First-principles data

| Crystal | Symmetry | System | Functional | Remark | Result | measured |
|---|---|---|---|---|---|---|
| Be4TiV | F-43m | neutral missing Ti atom, 24-atom cell, from the pure elements | PET-OMat-S (machine-learned potential) | - | formation energy 3.31 eV | - |
| TaW2 | Fmmm | neutral W-on-Ta antisite, under -1.2% of biaxial strain in the (001) plane ({110} on the underlying cubic axes), 36-atom cell | PBE | - | density of states within about 0.4 eV of the Fermi level 0.458 states/eV per atom | - |
| Al5InGa2Te3Se5 | Pm | - | LDA | doubtful | mean electron effective mass 0.20 electron masses | - |
| Au | Fm-3m | - | CHGNet 0.3.0 (machine-learned potential) | - | volume 18.1 Å³ per atom | volume = 16.96 Å³/atom (diffraction) |